First-principles data

(111)-oriented In<sub>2</sub>SnTe surface [I-42d] by DFT (r2SCAN) → γ<sub>surf</sub> 0.46 J/m^2
Mg<sub>4</sub>Sc<sub>5</sub>Hf<sub>3</sub>N<sub>12</sub> [C2/m] by DFT (r2SCAN) → volume 11.2 Å³/atom
CrCoB<sub>8</sub> [P2<sub>1</sub>2<sub>1</sub>2] by DFT (r2SCAN) → formation energy from the elements -0.13 eV atom⁻¹
Ni<sub>2</sub>CoO<sub>6</sub> [Pnnm] by DFT (r2SCAN) → net spin moment 0.11 μB per atom
orthorhombic CaZrO<sub>3</sub> [Pnma] by DFT (r2SCAN) → volume 12.9 Å³/atom; vs experiment: volume = 12.87 Å³/atom (diffraction)
Ni4Pt2In2N [P4/mmm], (111) surface, no spin by DFT (r2SCAN) → workfunction 4.67 eV
Ca3CdO4 [I4/mmm] by r2SCAN+rVV10 → bulk modulus B<sub>0</sub> 127 GPa
Gd2Zr2O7 [Pmm2] by DFT (r2SCAN) → formation energy from the elements -3.75 eV atom⁻¹
Sr4MnTiO8 [Cmmm] by r2SCAN+U → surface V_O formation energy 3.73 eV
CdZrO<sub>3</sub> [Pna2<sub>1</sub>] by DFT (r2SCAN) → formation energy from the elements -2.71 eV atom⁻¹
pyrochlore La<sub>2</sub>Ir<sub>2</sub>O<sub>7</sub> by DFT (r2SCAN) → volume 13.1 Å³/atom
Ni₂Si₂Sm [I4/mmm] by DFT (r2SCAN) → G-modulus 77 GPa, Young modulus 196 GPa
Na<sub>2</sub>MgSi [P6<sub>3</sub>/mmc] by DFT (r2SCAN) → density 1.75 g/cm³, formation energy with respect to competing phases 2 meV atom⁻¹, cohesive energy E<sub>c</sub> 2.23 eV atom⁻¹
B<sub>3</sub>PS<sub>3</sub> [C222<sub>1</sub>] by DFT (r2SCAN) → formation energy from the elements -0.41 eV atom⁻¹
(0001)-oriented Ta<sub>4</sub>GeC<sub>3</sub> surface [P6<sub>3</sub>/mmc] by DFT (PBEsol) → workfunction 5.08 eV
Cs4Ag2TaSbTe8 [C2] by r2SCAN+rVV10 → density 5.35 g/cm³, formation energy with respect to competing phases 32 meV atom⁻¹, cohesive energy E<sub>c</sub> 3.20 eV atom⁻¹